Computed values

## TiMg₇ [Fm3̄m]
r²SCAN results
largest sphere-integrated spin magnetic moment: 1.68 μB

## ordered Hf₀.₅Ti₁.₅Bi [C2/m]
r²SCAN results
largest sphere-integrated spin magnetic moment: 1.01 μB

## Pt₂Mn [Cmcm]
r²SCAN results
largest sphere-integrated spin magnetic moment: 4.03 μB

## Fe3RuPt12 [P4/mmm]
r²SCAN results
largest sphere-integrated spin magnetic moment: 3.60 μB

## Sr2NiMoO6 [I4/m]
r2SCAN+U results
largest sphere-integrated spin magnetic moment: 1.70 μB
experiment: ordered moment = 1.92 μB (for Ni, 2 K, neutron powder diffraction)

## Eu₅Si₃H [I422]
r²SCAN results
largest sphere-integrated spin magnetic moment: 6.85 μB
energy of the most stable non-altermagnetic spin configuration with respect to the most stable altermagnetic one: -13 meV per magnetic atom

## Gd3GaS6 [Cmc21]
r²SCAN results
largest sphere-integrated spin magnetic moment: 6.97 μB
average spin splitting in the highest 1 eV of occupied states: 0.009 eV
splitting between spin-up and spin-down bands averaged over the bottom 1 eV of empty states: 0.006 eV
energy of the most stable non-altermagnetic spin configuration with respect to the most stable altermagnetic one: 0.0 meV per magnetic atom

## CoNiGeO₄ [Imma]
r2SCAN+U results
largest sphere-integrated spin magnetic moment: 2.61 μB
energy of the most stable non-altermagnetic spin configuration with respect to the most stable altermagnetic one: -14 meV per magnetic atom

## SnNp₂Rb₂Se₆ [C2/m]
r2SCAN+rVV10 results
largest sphere-integrated spin magnetic moment: 3.08 μB

## FeMnMg₁₄O₁₆ [Pmmm]
r2SCAN+U results
largest sphere-integrated spin magnetic moment: 4.15 μB

## Mn₁₂Rb₇Sb₁₂ [C2/m]
r2SCAN+rVV10 results
largest sphere-integrated spin magnetic moment: 4.17 μB

## Ti3ZnAl [Cmcm]
r²SCAN results
largest sphere-integrated spin magnetic moment: 0.83 μB

## CrTi₂P₃O₁₂ [C2/c]
r2SCAN+U results
largest sphere-integrated spin magnetic moment: 3.23 μB
energy of the most stable non-altermagnetic spin configuration with respect to the most stable altermagnetic one: -47 meV per magnetic atom

## Y₁₁La [P6/mmm]
r²SCAN results
largest sphere-integrated spin magnetic moment: 0.37 μB

## FeLaC₂ [Cc]
r²SCAN results
largest sphere-integrated spin magnetic moment: 1.72 μB
average spin splitting in the highest 1 eV of occupied states: 0.177 eV
splitting between spin-up and spin-down bands averaged over the bottom 1 eV of empty states: 0.21 eV
maximal spin polarization P of the charge current: 30 %
energy of the most stable non-altermagnetic spin configuration with respect to the most stable altermagnetic one: 4.3 meV per magnetic atom

## AuMgGd [P6̄2m]
r²SCAN results
largest sphere-integrated spin magnetic moment: 7.24 μB

## IrZrCaO₆ [P3̄1c]
r²SCAN results
largest sphere-integrated spin magnetic moment: 1.15 μB

## AgV₃ [Cmmm]
r²SCAN results
largest sphere-integrated spin magnetic moment: 0.74 μB

## W₄VO₁₂ [Fmmm]
r2SCAN+U results
largest sphere-integrated spin magnetic moment: 1.83 μB

## TiMnSe₃ [P2₁/m]
r2SCAN+rVV10 results
largest sphere-integrated spin magnetic moment: 4.22 μB

## Mn3FeGe2 [Ibam]
r²SCAN results
largest sphere-integrated spin magnetic moment: 3.72 μB
energy of the most stable non-altermagnetic spin configuration with respect to the most stable altermagnetic one: -158 meV per magnetic atom

## CoO₂H₂ [C2/m]
r2SCAN+U+rVV10 results
largest sphere-integrated spin magnetic moment: 2.64 μB

## Mn₃CdCl₈ [R3̄m]
r2SCAN+U+rVV10 results
largest sphere-integrated spin magnetic moment: 4.51 μB

## TcCs₂Br₂Cl₄ [C2/m]
r2SCAN+rVV10 results
largest sphere-integrated spin magnetic moment: 2.06 μB

## Fr2AmCl8 [C2/m]
r2SCAN+rVV10 results
largest sphere-integrated spin magnetic moment: 5.09 μB

## ZnCu₂F₆ [Pnnm]
r2SCAN+U results
largest sphere-integrated spin magnetic moment: 0.80 μB
energy of the most stable non-altermagnetic spin configuration with respect to the most stable altermagnetic one: -5.7 meV per magnetic atom

## ZrTi3Bi2 [C2/m]
r²SCAN results
largest sphere-integrated spin magnetic moment: 1.02 μB

## Sn₂MnY₆S₁₄ [P3]
r²SCAN results
largest sphere-integrated spin magnetic moment: 4.24 μB

## IrP₂O₇ [P1̄]
r²SCAN results
largest sphere-integrated spin magnetic moment: 0.46 μB

## K₂VO₈P₂ [P4bm]
r2SCAN+U results
largest sphere-integrated spin magnetic moment: 0.71 μB
average spin splitting in the highest 1 eV of occupied states: 0.000 eV
splitting between spin-up and spin-down bands averaged over the bottom 1 eV of empty states: 0.002 eV
energy of the most stable non-altermagnetic spin configuration with respect to the most stable altermagnetic one: 0.0 meV per magnetic atom

## PaLiRbSe₃ [Cmcm]
r2SCAN+rVV10 results
largest sphere-integrated spin magnetic moment: 0.99 μB
energy of the most stable non-altermagnetic spin configuration with respect to the most stable altermagnetic one: -1.9 meV per magnetic atom

## Rh₃FeMg₂ [P4/mmm]
r²SCAN results
largest sphere-integrated spin magnetic moment: 3.46 μB